Relaxed structures from a DFT study of Sr on Si's site in ZrSiO4 (I41/amd)

They can include metastable forms and reference structures, such as a clean host or a free molecule. Learned potentials proposed many of the starting structures, and made any amorphous part.

A periodic cell (O64Si15SrZr16, charge -2), relaxed in r2SCAN with forces of up to 0.12 eV/Å left:
96
Lattice="6.6226 -6.6226 5.988 6.6226 6.6226 5.988 -6.6226 -6.6226 5.988" pbc="T T T"
O -1.241 -1.562 2.695
O 1.209 -1.616 2.656
Si 0.003 -1.63 3.732
Zr 3.102 1.653 3.753
O 3.327 -2.874 4.174
O 3.304 -0.442 4.171
O -0.007 -2.89 4.768
O 0.073 -0.483 4.877
Zr -0.029 -4.972 5.213
Si 3.328 -1.657 5.233
O -4.453 -5.089 5.559
O -2.083 -4.975 5.673
O 2.071 -4.975 5.662
O 4.554 -4.905 5.699
O 4.567 1.661 5.694
O 2.14 1.633 5.75
O 2.122 -1.706 6.318
O 4.544 -1.657 6.301
Zr 6.68 -1.67 6.585
Si -3.337 -4.98 6.723
Si 3.289 -4.981 6.7
O 7.071 -3.558 6.726
Zr 0.017 -1.667 6.71
Zr 6.633 5.076 6.663
Si 3.367 1.644 6.77
O 6.678 -6.247 6.875
O -0.052 -6.181 7.114
O -0.049 -3.759 7.119
O 6.652 0.451 7.153
O 6.651 2.887 7.162
O -3.379 -3.725 7.74
O -3.376 -6.193 7.79
O 3.353 -6.192 7.774
O 3.357 -3.788 7.81
O 3.375 0.41 7.824
O 3.351 2.864 7.837
Zr -3.35 -8.267 8.222
Zr 3.304 -8.304 8.217
Si -0.149 -4.971 8.201
Sr 5.907 -4.624 8.216
Zr 3.32 -1.666 8.222
Si 6.645 1.667 8.223
O -1.25 -8.186 8.568
O 1.213 -8.157 8.582
O 5.441 -1.866 8.609
O 1.241 -1.775 8.619
O -1.221 -1.714 8.595
O 7.872 -1.64 8.671
O -1.348 -4.957 9.265
O 1.062 -4.963 9.279
O 7.82 1.636 9.346
O 5.408 1.654 9.287
O 7.784 -4.975 9.519
Si -0.026 -8.192 9.625
Zr 3.099 -5.021 9.71
Si 0 -1.713 9.662
Si 6.639 -1.69 9.706
Zr 3.325 1.629 9.732
Zr 9.93 1.663 9.745
O 3.179 -7.116 10.083
O 4.963 -5.174 10.126
O 3.266 -2.905 10.125
O 9.925 -2.868 10.135
O 3.381 -0.487 10.115
O 3.313 -9.523 10.169
O 9.992 -0.423 10.183
O -0.066 -9.453 10.583
O 0.006 -0.455 10.638
O -0.009 -7.005 10.739
O -0.012 -2.899 10.767
O 6.616 -2.885 10.807
O 6.568 -0.45 10.752
Zr 0.09 -11.577 11.166
Si 3.319 -8.268 11.199
Zr -0.052 -4.941 11.24
Si 3.313 -1.699 11.199
Si 9.947 -1.665 11.215
Zr 6.639 -5.003 11.35
O 2.237 -4.987 11.647
O 4.553 -8.224 12.248
O 2.139 -8.154 12.285
O 2.096 -1.668 12.257
O 4.518 -1.717 12.279
O 11.148 -1.704 12.299
O 8.717 -1.632 12.269
O 4.856 -4.85 12.445
Zr 6.616 -1.667 12.683
Si 3.346 -4.945 12.849
O 6.801 -6.247 13.235
O 6.868 -3.683 13.23
O 3.185 -6.186 13.892
O 3.085 -3.724 13.894
Zr 3.299 -8.276 14.206
Si 6.628 -4.955 14.209
O 5.389 -4.951 15.257
O 7.869 -4.978 15.288

A periodic cell (O168Si41SrZr42, charge -2), relaxed in r2SCAN:
252
Lattice="-13.2452 0 5.988 -6.6226 -13.2452 0 3.3113 3.3113 14.9701" pbc="T T T"
O -4.543 -8.3 0.311
Si -3.325 -4.968 0.748
O -6.631 -12.793 0.954
O -9.927 -12.808 1.826
O -3.332 -6.197 1.813
O -3.319 -3.75 1.822
Sr -5.956 -10.95 2.232
Si -6.633 -4.951 2.231
Zr -3.289 -1.635 2.24
O -5.45 -8.383 2.604
O -7.882 -8.249 2.669
O -5.395 -1.644 2.667
O -1.221 -1.65 2.659
O -12.028 -11.579 3.329
O -7.846 -4.961 3.312
O -5.411 -4.966 3.302
O -7.822 -11.585 3.53
Si -6.648 -8.27 3.714
Zr -9.945 -4.969 3.742
Zr -3.319 -4.968 3.731
Si -6.612 -1.651 3.74
Zr -9.757 -11.594 3.77
O -9.943 -9.492 4.157
O -9.952 -7.051 4.175
O -3.351 -7.073 4.155
O -9.936 -2.872 4.162
O -3.312 -2.891 4.169
O -3.303 -0.455 4.176
O -13.255 -9.486 4.818
O -6.559 -9.515 4.765
O -13.25 -7.05 4.821
O -6.606 -7.06 4.789
O -6.614 -2.878 4.802
O -6.628 -0.44 4.819
O -0.152 -0.546 4.916
Zr -13.213 -11.586 5.223
Si -9.939 -8.283 5.231
Zr -6.629 -4.969 5.223
Si -9.94 -1.658 5.244
Si -3.315 -1.67 5.242
Zr -6.602 -11.687 5.262
Zr -13.252 -4.935 5.265
O -4.539 -4.974 5.649
O -15.329 -11.571 5.677
O -11.168 -11.584 5.691
O -17.791 -11.52 5.718
O -11.153 -4.968 5.663
O -8.716 -4.967 5.66
O -2.096 -4.98 5.652
O -8.716 -11.62 5.774
O -15.355 -8.308 6.317
O -11.153 -8.286 6.315
O -8.712 -8.29 6.295
O -4.526 -8.281 6.335
O -11.149 -1.664 6.317
O -8.71 -1.675 6.302
O -4.543 -1.66 6.306
O -2.12 -1.705 6.344
Zr -13.249 -8.282 6.729
Zr -6.62 -8.314 6.717
Si -9.936 -4.968 6.733
Si -3.319 -4.972 6.716
Zr -6.63 -1.657 6.732
Zr -13.252 -1.48 6.705
Si -16.534 -11.611 6.756
Si -9.966 -11.595 6.769
O -6.639 -6.204 7.138
O -6.63 -3.762 7.142
O -13.246 -10.37 7.172
O -6.654 -10.361 7.182
O -13.257 -6.201 7.164
O -13.247 -3.747 7.154
O -6.619 0.431 7.167
O 0.021 0.406 7.203
O -9.959 -10.37 7.84
O -9.937 -6.196 7.797
O -3.313 -6.187 7.79
O -9.935 -3.755 7.811
O -3.331 -3.753 7.79
O -9.909 0.401 7.804
O -3.351 0.431 7.841
O -16.646 -10.414 7.87
Si -13.235 -11.596 8.239
Zr -16.568 -8.288 8.23
Zr -9.936 -8.287 8.229
Si -13.254 -4.958 8.216
Si -6.639 -4.985 8.21
Zr -9.946 -1.655 8.244
Zr -3.32 -1.649 8.229
Si 0.011 1.657 8.234
Zr -3.311 -8.269 8.257
O -7.851 -8.276 8.648
O -7.834 -1.689 8.633
O -14.481 -8.297 8.657
O -12.033 -8.286 8.656
O -5.406 -8.278 8.659
O -5.406 -1.652 8.654
O -1.221 -1.673 8.662
O -12.011 -1.616 8.703
O -14.432 -11.604 9.33
O -12.008 -11.592 9.31
O -14.476 -4.989 9.292
O -12.034 -4.994 9.294
O -7.854 -4.978 9.29
O -5.416 -4.981 9.272
O -1.211 1.643 9.309
O 1.238 1.677 9.296
Si -13.255 -8.293 9.723
Si -6.633 -8.279 9.72
Zr -9.948 -4.982 9.721
Zr -3.317 -4.945 9.679
Si -13.261 -1.663 9.734
Si -6.63 -1.659 9.719
Si 0.004 -1.659 9.726
Zr -3.301 1.658 9.735
O -18.404 -12.172 9.821
Zr -16.523 -11.668 9.925
O -9.948 -7.067 10.146
O -3.297 -7.035 10.149
O -3.332 -2.848 10.123
O -16.577 -9.507 10.165
O -9.936 -9.499 10.164
O -9.948 -2.923 10.175
O -9.724 -0.513 10.19
O -3.308 -0.422 10.158
O -13.246 -9.508 10.802
O -6.641 -9.499 10.79
O -13.261 -7.075 10.793
O -6.645 -7.056 10.787
O -13.241 -2.926 10.77
O -6.632 -2.879 10.783
O -6.625 -0.446 10.803
O 0.003 -0.439 10.794
Si -16.571 -8.287 11.23
Si -9.95 -8.277 11.227
Si -3.311 -8.253 11.232
Zr -13.248 -4.982 11.203
Zr -6.633 -4.97 11.201
Si -9.903 -1.709 11.25
Si -3.313 -1.645 11.217
Zr -6.592 1.647 11.225
Zr 0.004 1.651 11.212
O -2.076 -4.821 11.533
O -11.164 -4.991 11.645
O -8.726 -4.989 11.647
O -4.536 -4.899 11.576
O 2.087 1.606 11.623
O -2.089 1.654 11.648
O -15.276 -11.611 11.737
O -4.521 1.663 11.656
O -17.728 -11.422 11.886
O -15.341 -8.28 12.293
O -11.17 -8.279 12.295
O -8.735 -8.266 12.301
O -4.563 -8.236 12.259
O -8.707 -1.719 12.346
O -11.146 -1.64 12.292
O -4.535 -1.636 12.286
O -2.09 -1.644 12.283
Si -3.284 -4.882 12.604
Zr -13.254 -8.289 12.723
Zr -6.652 -8.291 12.717
Si -9.947 -4.977 12.719
Zr -13.258 -1.681 12.722
Zr -6.621 -1.656 12.723
Zr 0.002 -1.658 12.722
Si -3.3 1.669 12.725
Si -16.476 -11.556 12.837
O -6.664 -10.398 13.106
O -13.235 -6.203 13.134
O -6.611 -6.177 13.146
O -13.233 -3.768 13.128
O -6.687 -3.742 13.096
O -0.003 0.423 13.144
O -13.223 -10.372 13.16
O -6.593 0.43 13.161
O -3.161 -6.131 13.562
O -3.331 -3.683 13.705
O -9.93 -10.357 13.792
O -9.958 -6.193 13.793
O -9.957 -3.756 13.79
O -3.307 0.45 13.793
O -16.404 -10.347 13.905
O -9.868 0.435 13.86
Zr -9.945 -8.272 14.236
Zr -3.411 -8.253 14.195
Si -13.239 -4.983 14.2
Si -6.678 -4.936 14.192
Zr -9.933 -1.662 14.239
Zr -3.315 -1.619 14.217
Si -6.598 1.652 14.23
Si -0.009 1.652 14.208
O -5.514 -8.424 14.538
O -14.464 -8.267 14.647
O -12.034 -8.281 14.649
O -12.021 -1.674 14.646
O -5.408 -1.657 14.642
O -1.229 -1.647 14.641
O -7.891 -8.267 14.669
O -7.84 -1.662 14.659
O -14.466 -4.975 15.249
O -12.032 -4.974 15.286
O -7.891 -4.979 15.268
O -5.482 -4.757 15.252
O -7.806 1.642 15.314
O -5.379 1.663 15.299
O -1.228 1.661 15.282
O 1.203 1.658 15.277
Zr -3.394 -4.935 15.522
O -3.892 -6.814 15.634
Si -13.25 -8.278 15.724
Si -6.631 -8.291 15.71
Zr -9.946 -4.975 15.721
Si -6.62 -1.656 15.726
Zr -9.913 1.654 15.75
Zr -3.299 1.68 15.725
O -9.937 -2.885 16.147
O -3.326 -2.835 16.111
O -3.32 -0.403 16.148
O -16.569 -9.484 16.168
O -9.949 -9.487 16.154
O -9.962 -7.054 16.153
O -9.936 -0.453 16.153
O -6.586 -7.041 16.74
O -13.247 -9.497 16.794
O -13.254 -7.052 16.786
O -13.23 -2.875 16.787
O -6.652 -2.861 16.812
O -6.603 -0.431 16.79
Si -9.931 -8.27 17.237
Zr -13.241 -4.964 17.194
Zr -6.624 -4.976 17.201
Si -9.939 -1.668 17.225
Zr -6.613 1.659 17.222
O -11.156 -4.954 17.643
O -8.72 -4.962 17.639
O -8.71 1.616 17.619
O -4.526 1.667 17.646
O -15.328 -8.282 18.271
O -11.172 -8.274 18.292
O -11.161 -1.667 18.29
O -8.719 -1.658 18.293
Zr -13.269 -8.269 18.73
Si -9.935 -4.954 18.716
Si -9.94 1.621 18.685
O -13.248 -6.174 19.109
O -13.256 -3.746 19.14
O -6.634 2.882 19.15
O -9.96 2.878 19.667
O -9.936 0.422 19.765
Si -13.258 -4.975 20.203
O -12.041 -1.669 20.637

A periodic cell (O168Si41SrZr42), relaxed in r2SCAN:
252
Lattice="-13.2452 0 5.988 -6.6226 -13.2452 0 3.3113 3.3113 14.9701" pbc="T T T"
O -4.53 -8.103 0.358
Si -3.322 -4.948 0.76
O -6.632 -12.818 0.896
O -9.937 -12.805 1.818
O -3.327 -6.163 1.843
O -3.314 -3.724 1.824
Sr -6.693 -10.808 2.051
Si -6.622 -4.752 2.295
Zr -3.297 -1.624 2.254
O -7.808 -8.287 2.649
O -5.442 -8.3 2.647
O -5.398 -1.607 2.68
O -1.223 -1.625 2.675
O -12.029 -11.546 3.334
O -7.844 -4.868 3.337
O -5.399 -4.865 3.334
O -7.951 -11.729 3.582
Zr -3.3 -4.946 3.748
Zr -9.88 -11.606 3.843
Si -6.624 -8.23 3.787
Zr -9.944 -4.949 3.753
Si -6.615 -1.61 3.754
O -9.935 -9.471 4.168
O -9.907 -7.046 4.168
O -3.34 -7.049 4.166
O -9.931 -2.87 4.165
O -3.304 -2.878 4.181
O -3.356 -0.451 4.195
O -13.251 -9.489 4.828
O -6.634 -9.48 4.793
O -13.249 -7.064 4.825
O -6.62 -7.001 4.807
O -6.618 -2.836 4.823
O -6.625 -0.403 4.834
O 0.004 -0.499 4.882
Zr -6.629 -11.654 5.223
Si -9.928 -8.263 5.249
Si -9.934 -1.649 5.237
Zr -13.249 -11.571 5.257
Zr -13.25 -4.99 5.273
Zr -6.625 -4.917 5.268
Si -3.324 -1.665 5.26
O -17.782 -11.664 5.618
O -15.351 -11.558 5.683
O -11.187 -11.571 5.717
O -11.152 -4.975 5.668
O -8.716 -4.953 5.673
O -4.535 -4.959 5.673
O -2.095 -4.967 5.669
O -8.739 -11.568 5.807
O -15.344 -8.286 6.327
O -11.15 -8.26 6.318
O -8.712 -8.267 6.323
O -4.537 -8.278 6.314
O -11.153 -1.662 6.301
O -4.542 -1.665 6.335
O -2.108 -1.659 6.337
O -8.714 -1.643 6.309
Si -16.594 -11.601 6.734
Zr -13.236 -8.279 6.744
Si -9.937 -4.955 6.744
Si -3.314 -4.964 6.738
Zr -13.244 -1.578 6.723
Si -9.983 -11.572 6.803
Zr -6.627 -8.292 6.76
Zr -6.632 -1.628 6.753
O -13.252 -10.354 7.177
O -6.635 -10.35 7.176
O -13.255 -6.196 7.179
O -6.63 -6.18 7.164
O -13.25 -3.75 7.168
O -6.634 -3.737 7.167
O -0.006 0.416 7.192
O -6.636 0.451 7.181
O -16.73 -10.347 7.767
O -9.937 -6.175 7.815
O -3.312 -6.184 7.81
O -9.94 -3.736 7.814
O -3.314 -3.75 7.818
O -9.928 0.437 7.813
O -9.993 -10.348 7.869
O -3.372 0.445 7.863
Si -6.633 -11.584 8.226
Zr -16.52 -8.27 8.242
Zr -3.306 -8.288 8.22
Si -13.25 -4.958 8.238
Si -6.634 -4.963 8.235
Zr -9.947 -1.635 8.24
Zr -3.317 -1.64 8.243
Si -13.267 -11.574 8.254
Zr -9.935 -8.262 8.253
O -14.462 -8.273 8.668
O -12.025 -8.261 8.667
O -7.843 -8.252 8.665
O -5.402 -8.279 8.666
O -7.847 -1.655 8.662
O -5.408 -1.653 8.674
O -1.227 -1.658 8.669
O -12.026 -1.63 8.66
O -14.481 -11.554 9.314
O -12.041 -11.578 9.324
O -14.469 -4.972 9.313
O -12.03 -4.975 9.312
O -7.849 -4.96 9.312
O -5.411 -4.962 9.299
O -1.229 1.657 9.307
O 1.217 1.668 9.293
O -18.574 -11.687 9.541
Si -13.24 -8.266 9.742
Si -6.624 -8.271 9.736
Zr -9.949 -4.953 9.728
Zr -3.318 -4.961 9.698
Si -13.246 -1.65 9.73
Si -0.005 -1.656 9.734
Si -6.632 -1.647 9.738
Zr -16.644 -11.61 9.803
Zr -9.949 -11.569 9.751
O -16.559 -9.478 10.146
O -9.929 -9.473 10.181
O -3.339 -7.055 10.155
O -9.932 -7.039 10.165
O -9.941 -2.886 10.169
O -3.301 -2.869 10.159
O -9.905 -0.459 10.176
O -3.312 -0.422 10.174
O -13.238 -9.48 10.815
O -6.663 -9.497 10.795
O -6.609 -7.051 10.812
O -13.249 -7.047 10.811
O -13.249 -2.896 10.784
O -6.633 -2.866 10.811
O -6.626 -0.431 10.814
O -0.009 -0.437 10.807
Zr -13.263 -11.574 11.217
Si -16.563 -8.271 11.227
Si -9.933 -8.251 11.243
Si -3.32 -8.313 11.172
Zr -13.247 -4.957 11.232
Zr -6.652 -4.952 11.223
Si -9.931 -1.67 11.244
Si -3.307 -1.647 11.225
Zr -0.005 1.66 11.208
O -4.55 -4.877 11.606
O -15.315 -11.597 11.683
O -11.158 -4.962 11.663
O -8.717 -4.959 11.659
O -2.096 -4.952 11.669
O -4.535 1.696 11.656
O -2.09 1.687 11.654
O -17.768 -11.595 11.774
O -4.564 -8.44 12.207
O -15.341 -8.265 12.298
O -11.15 -8.244 12.316
O -8.712 -8.243 12.316
O -11.142 -1.671 12.326
O -8.709 -1.671 12.318
O -4.519 -1.65 12.31
O -2.095 -1.643 12.312
Zr -13.242 -8.267 12.73
Zr -6.632 -8.271 12.724
Si -9.937 -4.956 12.726
Si -3.348 -4.873 12.663
Zr -13.247 -1.657 12.732
Zr -6.629 -1.641 12.728
Zr 0.014 -1.641 12.725
Si -3.312 1.72 12.714
Si -9.896 1.648 12.763
O -6.615 -10.364 13.14
O -0.012 0.442 13.147
O -13.234 -10.352 13.153
O -13.246 -6.181 13.159
O -6.603 -6.169 13.153
O -13.251 -3.748 13.157
O -6.611 -3.734 13.155
O -6.596 0.443 13.157
O -3.701 -6.315 13.486
O -16.501 -10.37 13.817
O -9.925 -10.316 13.794
O -9.928 -6.169 13.805
O -3.29 -3.756 13.821
O -9.923 -3.748 13.808
O -9.88 0.424 13.834
O -3.31 0.496 13.781
Zr -3.32 -8.578 14.05
Zr -9.928 -8.238 14.238
Si -13.248 -4.963 14.231
Si -6.592 -4.95 14.23
Zr -9.931 -1.663 14.236
Zr -3.305 -1.516 14.188
Si -6.602 1.671 14.219
Si 0 1.665 14.217
O -5.379 -8.269 14.623
O -14.462 -8.253 14.65
O -12.02 -8.252 14.658
O -7.825 -8.243 14.667
O -12.023 -1.668 14.662
O -7.822 -1.667 14.655
O -5.376 -1.639 14.653
O -1.239 -1.628 14.659
O -3.141 -6.482 14.823
O -14.466 -4.965 15.307
O -12.026 -4.959 15.303
O -7.811 -4.977 15.311
O -5.358 -4.89 15.297
O -7.816 1.661 15.292
O -5.381 1.686 15.291
O -1.222 1.684 15.286
O 1.221 1.651 15.28
Si -13.244 -8.261 15.726
Si -6.588 -8.277 15.725
Zr -9.935 -4.96 15.715
Si -6.602 -1.651 15.724
Zr -9.923 1.626 15.695
Zr -3.297 1.759 15.726
Zr -3.301 -4.564 15.805
O -16.527 -9.522 16.096
O -9.93 -0.473 16.142
O -3.312 -0.287 16.145
O -9.935 -9.44 16.156
O -9.933 -7.024 16.156
O -9.925 -2.898 16.151
O -3.312 -2.645 16.164
O -13.237 -9.486 16.79
O -13.249 -7.044 16.807
O -6.463 -7.039 16.779
O -13.257 -2.874 16.798
O -6.582 -2.873 16.799
O -6.602 -0.431 16.791
Si -9.929 -8.232 17.244
Zr -13.24 -4.957 17.227
Zr -6.654 -4.964 17.23
Si -9.93 -1.682 17.224
Zr -6.607 1.665 17.205
O -8.718 -4.962 17.649
O -11.16 1.55 17.584
O -8.702 1.544 17.583
O -11.16 -4.971 17.652
O -4.524 1.706 17.652
O -15.339 -8.316 18.227
O -11.166 -8.247 18.298
O -11.156 -1.684 18.286
O -8.704 -1.687 18.285
Si -9.931 1.474 18.628
Zr -13.24 -8.272 18.723
Si -9.941 -4.967 18.722
O -13.23 -3.731 19.134
O -6.629 2.874 19.122
O -13.314 -6.167 19.177
O -9.916 2.716 19.635
O -9.937 0.333 19.756
Si -13.259 -4.928 20.23
O -12.044 -1.665 20.639

A periodic cell (O168Si41SrZr42, charge +2, atomic moments summing to 1.7 μB), relaxed in r2SCAN:
252
Lattice="-13.2452 0 5.988 -6.6226 -13.2452 0 3.3113 3.3113 14.9701" pbc="T T T"
O -4.545 -8.268 0.337
Si -3.306 -4.949 0.754
O -6.584 -12.806 1.071
O -9.911 -12.803 1.834
O -3.324 -6.176 1.827
O -3.293 -3.737 1.831
Si -6.615 -4.875 2.276
Zr -3.303 -1.64 2.261
Sr -5.86 -11.01 2.443
O -5.427 -8.415 2.657
O -7.832 -8.252 2.655
O -5.394 -1.636 2.687
O -1.197 -1.631 2.652
O -12.017 -11.566 3.319
O -7.836 -4.927 3.337
O -5.393 -4.923 3.335
O -7.81 -11.619 3.532
Zr -9.842 -11.589 3.747
Si -6.641 -8.268 3.76
Zr -9.933 -4.962 3.75
Zr -3.305 -4.952 3.757
Si -6.618 -1.641 3.754
O -3.339 -7.091 4.149
O -9.919 -9.493 4.164
O -9.924 -7.056 4.169
O -9.929 -2.863 4.182
O -3.287 -2.87 4.176
O -3.304 -0.434 4.184
O -13.266 -9.495 4.818
O -6.61 -9.533 4.785
O -13.244 -7.067 4.817
O -6.6 -7.054 4.813
O -6.62 -2.863 4.826
O -6.632 -0.426 4.827
O -0.062 -0.453 4.879
Zr -13.24 -11.586 5.209
Si -9.925 -8.278 5.24
Zr -13.239 -4.993 5.239
Si -9.935 -1.642 5.249
Zr -6.621 -4.949 5.253
Si -3.301 -1.652 5.254
Zr -6.896 -11.62 5.396
O -15.356 -11.599 5.659
O -11.22 -11.578 5.689
O -11.153 -4.975 5.667
O -8.711 -4.971 5.672
O -4.527 -4.965 5.664
O -2.091 -4.973 5.66
O -17.868 -11.608 5.76
O -8.844 -11.594 5.77
O -15.351 -8.298 6.327
O -11.145 -8.279 6.313
O -8.701 -8.282 6.311
O -4.53 -8.305 6.303
O -4.526 -1.66 6.319
O -2.09 -1.657 6.338
O -11.154 -1.641 6.331
O -8.72 -1.625 6.33
Si -16.562 -11.608 6.706
Zr -13.227 -8.28 6.729
Si -9.934 -4.979 6.737
Si -3.308 -4.963 6.734
Zr -13.249 -1.717 6.727
Zr -6.606 -1.657 6.741
Si -10.064 -11.586 6.81
Zr -6.621 -8.267 6.758
O -13.191 -10.362 7.16
O -6.754 -10.345 7.234
O -13.249 -6.206 7.166
O -6.617 -6.185 7.161
O -13.23 -3.767 7.177
O -6.624 -3.746 7.162
O -6.563 0.434 7.164
O -0.03 0.435 7.222
O -16.601 -10.403 7.827
O -9.935 -6.19 7.814
O -3.31 -6.187 7.8
O -9.941 -3.754 7.808
O -3.308 -3.748 7.812
O -9.981 0.466 7.85
O -9.974 -10.359 7.855
O -3.358 0.433 7.854
Si -13.059 -11.586 8.198
Zr -9.928 -8.273 8.247
Zr -3.306 -8.257 8.225
Zr -16.523 -8.228 8.228
Si -13.242 -4.992 8.242
Si -6.624 -4.965 8.236
Zr -9.918 -1.703 8.246
Zr -3.3 -1.655 8.249
Si -6.622 -11.578 8.281
O -7.822 -1.645 8.649
O -14.461 -8.305 8.661
O -12.022 -8.279 8.661
O -5.401 -8.284 8.657
O -7.842 -8.24 8.668
O -5.389 -1.653 8.665
O -1.208 -1.664 8.671
O -12.007 -1.576 8.693
O -14.256 -11.582 9.298
O -11.911 -11.584 9.328
O -14.467 -4.99 9.307
O -12.024 -4.984 9.31
O -7.844 -4.962 9.306
O -5.403 -4.966 9.304
O 1.25 1.685 9.303
O -1.196 1.633 9.363
Zr -16.165 -11.629 9.644
Si -13.236 -8.289 9.735
Si -6.621 -8.271 9.737
Zr -9.934 -4.979 9.736
Zr -3.312 -4.952 9.713
Si 0.017 -1.654 9.735
Si -13.249 -1.629 9.747
Si -6.608 -1.645 9.733
Zr -3.243 1.66 9.776
O -16.517 -9.545 10.138
O -3.31 -7.048 10.148
O -9.769 -0.452 10.135
O -9.907 -9.492 10.178
O -9.941 -7.056 10.162
O -9.934 -2.88 10.155
O -3.305 -2.866 10.161
O -3.286 -0.427 10.18
O -18.103 -11.781 10.544
O -13.235 -9.516 10.803
O -6.633 -9.498 10.802
O -13.251 -7.069 10.804
O -6.613 -7.053 10.811
O -13.242 -2.88 10.787
O -6.62 -2.862 10.804
O -6.604 -0.418 10.804
O 0.027 -0.436 10.811
Si -16.556 -8.314 11.215
Si -9.934 -8.269 11.239
Si -3.307 -8.282 11.196
Zr -13.24 -4.968 11.223
Zr -6.628 -4.96 11.223
Si -9.896 -1.657 11.225
Si -3.296 -1.651 11.238
Zr -6.5 1.656 11.27
Zr 0.029 1.653 11.252
O -15.351 -11.621 11.623
O -11.154 -4.965 11.65
O -4.534 -4.917 11.637
O -2.086 -4.921 11.631
O -8.715 -4.972 11.652
O -4.482 1.674 11.687
O -2.052 1.665 11.687
O -17.918 -11.248 11.896
O -15.337 -8.291 12.286
O -11.156 -8.276 12.306
O -8.718 -8.254 12.315
O -4.542 -8.309 12.253
O -8.696 -1.67 12.316
O -2.081 -1.651 12.317
O -11.138 -1.608 12.271
O -4.517 -1.64 12.312
Zr -13.242 -8.268 12.723
Zr -6.647 -8.281 12.721
Si -9.936 -4.962 12.722
Si -3.308 -4.912 12.687
Zr -13.239 -1.675 12.733
Zr -6.61 -1.661 12.731
Zr 0.015 -1.659 12.73
Si -16.479 -11.571 12.767
Si -3.261 1.685 12.757
O -13.239 -10.375 13.148
O -6.621 -10.38 13.142
O -13.245 -6.186 13.144
O -13.239 -3.751 13.14
O -6.654 -3.741 13.13
O -6.59 -6.184 13.163
O -6.596 0.445 13.151
O 0.02 0.43 13.166
O -3.248 -6.23 13.647
O -16.497 -10.359 13.809
O -9.907 -10.342 13.817
O -9.94 -6.175 13.799
O -9.938 -3.739 13.789
O -3.309 -3.725 13.795
O -9.929 0.433 13.775
O -3.287 0.464 13.816
Zr -3.382 -8.332 14.11
Zr -9.932 -8.253 14.236
Si -13.244 -4.968 14.218
Si -6.636 -4.947 14.216
Zr -9.922 -1.668 14.222
Zr -3.299 -1.588 14.222
Si -6.603 1.659 14.235
Si 0.01 1.658 14.229
O -5.428 -8.387 14.597
O -14.464 -8.271 14.638
O -12.027 -8.273 14.644
O -12.013 -1.659 14.641
O -7.844 -8.259 14.664
O -5.387 -1.651 14.656
O -7.827 -1.645 14.652
O -1.217 -1.642 14.657
O -14.464 -4.966 15.287
O -12.027 -4.963 15.292
O -7.849 -4.973 15.295
O -5.417 -4.839 15.277
O -7.83 1.647 15.293
O -5.387 1.672 15.303
O -1.203 1.67 15.308
O 1.237 1.663 15.292
O -3.6 -6.818 15.626
Si -13.246 -8.275 15.711
Si -6.605 -8.285 15.718
Zr -9.938 -4.963 15.716
Zr -3.349 -4.769 15.695
Si -6.61 -1.649 15.728
Zr -9.913 1.649 15.737
Zr -3.295 1.704 15.739
O -16.543 -9.5 16.122
O -9.94 -7.041 16.146
O -9.925 -2.877 16.14
O -9.927 -0.441 16.137
O -9.931 -9.473 16.153
O -3.287 -2.782 16.174
O -3.307 -0.371 16.157
O -13.246 -9.494 16.787
O -13.251 -7.058 16.79
O -6.54 -7.047 16.766
O -13.231 -2.874 16.797
O -6.62 -2.862 16.807
O -6.605 -0.426 16.798
Si -9.922 -8.255 17.223
Zr -13.239 -4.958 17.207
Zr -6.637 -4.961 17.212
Si -9.926 -1.66 17.214
Zr -6.605 1.654 17.222
O -11.159 -4.966 17.641
O -8.716 -4.97 17.643
O -11.13 1.632 17.638
O -8.696 1.625 17.631
O -4.526 1.679 17.655
O -15.336 -8.305 18.264
O -11.162 -8.266 18.28
O -11.143 -1.666 18.291
O -8.708 -1.658 18.288
Zr -13.247 -8.278 18.674
Si -9.939 -4.97 18.71
Si -9.91 1.61 18.705
O -13.244 -3.756 19.143
O -13.273 -6.205 19.153
O -6.64 2.894 19.15
O -9.919 0.403 19.789
O -9.911 2.83 19.763
Si -13.259 -4.974 20.215
O -12.018 -1.664 20.644
